At the rev-vdW-DF2 level, a (001) film of CaTiF6 (about 8 Å thick, with H for the outermost F) shows an E_vac − E_VBM of 6.98 eV.
At the r²SCAN level, AlIn2Ga3As2Sb4 (C222, No. 21) shows a ρ_calc of 6.555 g cm⁻³, a mean NN distance of 2.741 Å, a unit-cell parameter a of 3.137 Å, a b-axis length of 23.13 Å, a unit-cell edge length c of 7.698 Å and a mean separation ⟨d⟩ between indium and its 6 closest neighbors of 3.002 Å.
At the rev-vdW-DF2 level, the (010) surface of TaRh2 (Cmmm) (11.9 Å film) shows a WF of 4.99 eV.
At the HSE level, a C dopant on an O site (4-fold site) in fergusonite YNbO4 (1/16 substitution) shows a calculated width of the largest electronic gap close to EF of 2.301 eV, a calculated occupied-unoccupied gap of 2.301 eV and a net spin magnetic moment per cell of 2 μB. Experiment gives undoped YNbO4 (C2/c) a band gap of 4.1 eV (powder, absorption edge and luminescence excitation).
At the GGA-PBEsol level, a neutral vacant Tl site in KTlAu2Te2 (P-3m1, No. 164) (24-atom supercell, referenced to the pure elements) shows a formation enthalpy of 0.72 eV.
At the SG4 level, SrBiAs(001) surface (Cmcm, No. 63) (10.8 Å thin film) shows a calculated energy gap of 0.00 eV.
According to r²SCAN, a neutral Hf-on-Si antisite defect in HfSnSi2O8 (Cmmm, No. 65) (24-atom supercell, referenced to the pure elements) has a formation enthalpy of -2.35 eV.
At the r2SCAN+SOC level, a Si dopant on a P site in Ga2AlN2P (P63mc, No. 186) (1/6 substitution) (remark: doubtful: it includes the strain energy of another functional's geometry) shows a ΔE_sub of 1.57 eV.